First-principles data

hexagonal BiTaP2Cl2 in P-6m2, No. 187 | r2SCAN+D3(BJ) | density 6.869 g/cm3 | mean distance to the closest neighbouring atom 2.725 Å | lattice parameter along the a axis 3.213 Å | unit-cell edge length c 14.13 Å | average Bi-site bond length (6 nearest neighbors) 2.901 Å
tetragonal LaAgPb5 in P4/mmm, No. 123 | DFT-PBEsol | average DOS within approximately ±0.2 eV of the Fermi level 0.455 states/eV per atom
ilmenite-type MnNiO3 | DFT-PBEsol (remark: doubtful) | hole eff. mass (directional harmonic avg.) 1.381 mₑ
mäkinenite (NiSe) | CHGNet 0.3.0 (machine-learned potential) | cell volume per atom 16.1 A^3/atom; vs measured: NiSe (P63/mmc): volume 15.51 Å³/atom (diffraction)
PbGe3 in P3m1 | DFT (LDA) | elastic stiffness c33 120.1 GPa | elastic stiffness c44 29.26 GPa
trigonal Hg2SeTe in P3m1, No. 156, uniaxially strained by +2.4% along [11-20] | DFT-PBEsol | lattice parameter along the a axis 4.459 Å | unit-cell edge length c 7.301 Å | density 7.883 g/cm3 | mean distance to the closest neighbouring atom 2.699 Å | shortest Te–neighbor distance in the first coordination shell 2.791 Å | largest Te–ligand distance in the first coordination shell 2.835 Å
Mo2CrN3 in P-6m2 | DFT-PBE | calculated band-gap energy 0.00 eV
cubic Ti3Ag in Pm-3m, No. 221 | DFT-PBEsol | cell volume per atom 16.4 A^3/atom; vs measured: Ti3Ag (P4/mmm): volume 17.31 Å³/atom (diffraction)
orthorhombic AgLiTa2O6 in Cmmm, No. 65 | SCAN | average electron effective mass 0.44 mₑ
orthorhombic BaPbHf2O6 in Pmm2, No. 25, uniaxially strained by +2.4% along [001] | DFT-PBEsol | cell volume per atom 14.3 A^3/atom
cubic RuS2 in Pa-3, No. 205, keeping the FeS2 lattice | HSEsol | calculated minimum direct energy gap 1.995 eV; vs measured: unstrained RuS2 (Pa-3): smallest direct gap 1.85 eV
orthorhombic ZrSi2O6 in C222, No. 21, +2.4% (001) biaxial strain | HSE06@PBE | calculated band-gap energy 6.74 eV
tetragonal CoRuAl2 in P4/mmm, No. 123, uniaxially strained by +3% along [001] | MACE-MPA-0 (machine-learned potential) (remark: without LO-TO splitting) | ω_max(Γ) 325 cm⁻¹
SrPb3 in Pm-3m | DFT-PBEsol (remark: doubtful) | average DOS within approximately ±0.2 eV of the Fermi level 0.451 states/eV per atom | average Fermi velocity 4.654 10⁵ m/s
SnSi3Ge4 in P-4m2 | GFN1-xTB (tight binding) | cell volume per atom 24.2 A^3/atom
RbKRhF6 in F-43m, +1.5% uniaxial strain along [001], other dimensions held | DFT-PBEsol | net spin moment 0.11 μ_B/atom